Formula, Symmetry, Case, Theory, Remark, Highest phonon wavenumber at q = 0 (without LO–TO splitting) [1/cm], lab value
tricopper arsenide, Pm-3m, -, r2SCAN, without LO-TO splitting, 337, -
Ba2OPo, P4/nmm, -, PET-MAD-S 1.6 (machine-learned potential), without LO-TO splitting, 366, -
A15 niobium-tin, Pm-3n, -1% uniaxial strain along [111], PBEsol, without LO-TO splitting, 209, -
NbYSe4, C2/c, -2% biaxial strain in the (010) plane, PBEsol, without LO-TO splitting, 281, -
Ag2SrSe2, I4/mmm, -, PBEsol, without LO-TO splitting, 170, -
AlGa5P4As2, P3m1, +2% uniaxial strain along [11-20], r2SCAN, without LO-TO splitting, 460, -
La4Cr4SeS, C2/m, -, PBEsol, not the ground state; doubtful; without LO-TO splitting, 241, -
Ni2GeO4, Fd-3m, +1% biaxial strain in the (001) plane, HSE06, without LO-TO splitting, 761, -
SnPb3Se3Te, R3m, -, MACE-MPA-0 (machine-learned potential), without LO-TO splitting, 143, -
Ba4O3, P-43m, -, BEEF-vdW, without LO-TO splitting, 309, -
Pb3GeSe4, P4/mmm, on the lattice of Pb3SnSe4, GFN1-xTB (tight binding), without LO-TO splitting, 177, -
Pb3BaSe4, Cmmm, -, PBEsol, without LO-TO splitting, 151, -
zinc-blende beryllium oxide, -, +1.5% biaxial strain in the (001) plane, r2SCAN, without LO-TO splitting, 683, "unstrained BeO (bromellite, P63mc): highest zone-centre phonon 1097 cm⁻¹ (Raman)"
diindium pentatelluride, C2/m, "+2.25% uniaxial strain along [010], other dimensions held", r²SCAN+D3(BJ), without LO-TO splitting, 200, -
vanadium disulfide, P42/mnm, -, PBEsol, without LO-TO splitting, 432, "VS2 (P-3m1): highest zone-centre phonon 390 cm⁻¹ (powder, 5 K, far-infrared absorption in a CsI pellet)"
BiCd2Ag3O6, C2/m, -2% biaxial strain in the (010) plane, r2SCAN, without LO-TO splitting, 610, -
SnPt2Rh, P4/mmm, -, PET-OMat-S (machine-learned potential), without LO-TO splitting, 184, -
TiCu3LiSe4, P-43m, -, PBEsol, without LO-TO splitting, 351, -
AlSrF6, Fm-3m, +2.4% biaxial strain in the (001) plane, HSE06, without LO-TO splitting, 593, -
ordered In0.8Ga0.2N, Imm2, -, GFN1-xTB (tight binding), without LO-TO splitting, 466, -
VTi2Si3, Amm2, +0.8% biaxial strain in the (100) plane, PET-OMat-S (machine-learned potential), without LO-TO splitting, 391, -
BaRuSb, P4/nmm, -, PBEsol, without LO-TO splitting, 218, -
CsMg2GaSe4, I-42m, -, r²SCAN+D3(BJ)-ATM, without LO-TO splitting, 254, -
bismuth telluride, I41md, -, r2SCAN, doubtful: it relaxed to a cell whose proportions differ from the given one's by over 8%; without LO-TO splitting, 148, Bi2Te3 (R-3m): highest zone-centre phonon 132.1 cm⁻¹ (Raman)